Calculated properties

TlSnTe2 (thallium tin telluride) (I-42m) by r²SCAN → calculated bandgap 0.0 eV
Zr3RuIr2Sn3 intermetallic (I-4m2) by r²SCAN → max. atomic moment 0.09 Bohr magnetons, net magnetization 0.05 T, magnitude of the spin polarisation P at the Fermi energy 2 %, energy change from FM to the most stable non-FM ordering 0.0 meV per magnetic atom
RbVF3 (rubidium vanadium fluoride) (P63mc) by r2SCAN+U → formation energy -3.0 eV atom⁻¹
FeVO3F (Cc) by r2SCAN+U → crystal density 4.62 g/cm^3, signed distance to the hull of all other phases (positive above) 18 meV/atom; vs measured: FeVO3F (rutile, P42/mnm): density 4.65 g/cm³ (X-ray density, X-ray cell)
La3RuC4 (lanthanum ruthenium carbide) (Immm) by GGA-PBE → net magnetization 0.0 μB/atom
Cu2BI5 (C2) by HSE06+D3 → net magnetization 0.0 μB/atom
NaGaOS (Pmc21) by r²SCAN → net magnetization 0.0 μB/atom
Rb3MnF6 (rubidium manganese fluoride) (I41/a) by r2SCAN+U → volume 18 Å³ per atom
TiNb2O7 (Cm), start: r²SCAN by G0W0@r2SCAN → min. Eg^dir (G0W0, r2SCAN start) 3.95 eV, r2SCAN-based G0W0 direct–fundamental gap difference 0.26 eV
TmAg4Ga intermetallic (P63mc) by r²SCAN → volume 18 Å³ per atom
rutile manganese difluoride (P42/mnm) by GGA-PBE → max. atomic moment 4.17 Bohr magnetons, net magnetization 0.00 T, energy change from FM to the most stable non-FM ordering -51 meV per magnetic atom; vs measured: ordered moment 5.12 μB (for Mn, neutron powder diffraction)
RbTlPb2F6 (P4mm) by HSEsol → calculated bandgap 3.5 eV
TlNb(CN)3 (P-3m1) by r²SCAN → volume 18 Å³ per atom
Cs5Co3O8 (cesium cobalt oxide) (C2) by r2SCAN+U (remark: the magnetic order is undecided) → net magnetization 0.4 μB/atom
RbB2O3F (P3) by r²SCAN → volume 13 Å³ per atom
CdI2-type cobalt dioxide, double counting: following, kelvin: 600 by PBEsol+DMFT at 600 K, paramagnetic → Eg (DMFT, paramagnetic) 0.0 eV, DMFT mass enhancement 1/Z 2.0, γ per formula unit (DMFT) 19.9 mJ/(mol K²), largest persistent on-site moment along one axis in the paramagnetic DMFT solution 0.7 Bohr magnetons, largest unscreened (instantaneous) local moment along one axis within DMFT 1.57 Bohr magnetons
Bi2NiO6 (P42/mnm) by r2SCAN+U → max. atomic moment 1.69 Bohr magnetons, net magnetization 0.00 T, energy change from FM to the most stable non-FM ordering -12 meV per magnetic atom
CoPd3Pt2 intermetallic (P-62m) by r²SCAN → volume 15 Å³ per atom
Fr4SnBi2Te (francium tin bismuth telluride) (Cm) by r2SCAN+rVV10 → formation energy -0.5 eV atom⁻¹
SrS·2H2O (P4mm) by r²SCAN → net magnetization 0.0 μB/atom
Co2O(PO4) (C2/c) by r2SCAN+rVV10 → maximum altermagnetic spin splitting 0.36 eV, average altermagnetic spin splitting 0.068 eV, energy by which the lowest altermagnetic ordering is favored over its best non-AM competitor 59.9 meV per magnetic atom
Na2SeO3 (sodium selenite) (P63) by GGA-PBE → crystal density 3.28 g/cm^3, cohesion energy 3.78 eV atom⁻¹; vs measured: Na2SeO3 (monoclinic, P21/c): density 3.4 g/cm³
AlSiCN (P3m1) by r²SCAN → bulk modulus of elasticity 217 GPa, shear modulus G 160 GPa, Young's modulus of elasticity 385 GPa
VBr3 (vanadium(III) bromide) (P-1) by r2SCAN+U+rVV10 → formation energy -1.0 eV atom⁻¹; vs measured: VBr3 (R-3): formation enthalpy -107 kcal/mol (298 K)
LiRuSn4 intermetallic (I4/mcm) by rev-vdW-DF2 → formation energy -0.3 eV atom⁻¹
CuO (P42/mmc) by r²SCAN → calculated lowest direct bandgap 0.82 eV
CsAuO (cesium gold oxide) (I4/mmm) by DD-r2SCANH with spin-orbit coupling → calculated bandgap 3.5 eV
PbB2O3F2 (Pba2) by r2SCAN+rVV10 → volume 11 Å³ per atom
U5Ir3C (uranium iridium carbide) (P63/mcm) by r²SCAN → net magnetization 1.2 μB/atom
HfNbNi6 intermetallic (P-6m2) by r²SCAN → volume 12 Å³ per atom
MnPSe3 (manganese phosphorus triselenide) (R-3) by r2SCAN+rVV10 → formation energy -0.5 eV atom⁻¹
GdMg3 (Fm-3m) by r2SCAN+rVV10 → net magnetization 0.0 μB/atom